DFT results

LDA predicts that a freestanding sheet of SnPtSe₄ (biaxial in-plane strain ε = -2%) has a calculated band gap of 0.62 eV.

GGA-PBEsol predicts that Pt₂Al₃ (space group P3̄m1) (ε_biax = -1.6% in the (0001) plane) has a unit cell dimension a of 4.140 Å, a lattice constant c of 5.247 Å, a crystal density of 10.05 g/cm^3, a nearest-neighbor distance averaged over all atoms of 2.516 Å, a shortest Pt nearest-neighbour distance of 2.508 Å and a d_max from Pt to its first coordination shell of 2.962 Å. Experimentally, unstrained Pt2Al3 (Ni2Al3 type, P-3m1) has a = 4.207, c = 5.173 Å (powder XRD with LaB6 standard). Experimentally, unstrained Pt2Al3 (phase not stated) has a density of 9.862 g/cm³ (phase stable below 1794 K, X-ray).

MACE-MPA-0 (machine-learned potential) predicts that Hf2N (space group P42/mnm) has a cell volume per atom of 15.5 A^3/atom.

r²SCAN predicts that RbNiCrF6 (space group Imma) has a net magnetic moment μ of 0.00 μB/atom.

PET-MAD-S 1.6 (machine-learned potential) predicts that Cs2Pb2Cl3IBr2 (space group Pmm2) (+2% biaxial strain in the (001) plane) has a cell volume per atom of 42.0 A^3/atom.

PET-OMat-S (machine-learned potential) predicts that MgNiTi₂O₆ (space group R3) (at 7.5 GPa) has a cell volume per atom of 10.0 A^3/atom.

SevenNet-0 (machine-learned potential) predicts that Mg₂ScNbO₆ (space group Pmm2) has a cell volume per atom of 14.2 A^3/atom.

SCAN gives BaCaTi₂O₆ (space group P4mm) a calculated smallest valence-to-conduction band gap at the same k-point of 2.713 eV.

PBE+U predicts that Ni₂Cr₂O₇ (space group C2/m) has a largest atomic spin magnetic moment of 1.770 μ_B.

rVV10 predicts that SnZnSe2 (space group P-6m2) (remark: doubtful: the gap is so narrow that the bands may be inverted) has an electron effective mass of 0.44 m_e.

r²SCAN gives WAg (space group Cmmm) a wavenumber of the lowest-lying optical phonon at the Brillouin zone centre (negative if imaginary) of -56.10 1/cm.

GGA-PBEsol gives HfZr (space group P-6m2) (+1% biaxial strain in the (0001) plane) a unit cell dimension a of 3.199 Å, a lattice constant c of 5.026 Å, a crystal density of 10.05 g/cm^3, a nearest-neighbor distance averaged over all atoms of 3.119 Å, a shortest Zr nearest-neighbour distance of 3.119 Å and a d_max from Zr to its first coordination shell of 3.199 Å.

SCAN gives LiTi₃Se₆ (space group P3̄m1) (ε_biax = -1.2% in the (0001) plane) a density of states within about 0.2 eV of the Fermi energy of 0.369 states/eV per atom.

r²SCAN gives MgAg (space group Cmcm) a cell volume per atom of 18.6 A^3/atom. When MgAg (Pm-3m) is measured, the volume is 18.00 Å³/atom (diffraction).

PBE0@PBE gives ordered GaTe₀.₂₅Se₀.₇₅ (space group P3m1) (+1.2% strain applied along the [112̄0] axis) a calculated band gap of 1.73 eV.

GGA-PBEsol gives LaTiO3 (space group R-3c) a cell volume per atom of 12.0 A^3/atom. In the lab, LaTiO3 (Pm-3m) shows a volume of 12.05 Å³/atom (diffraction).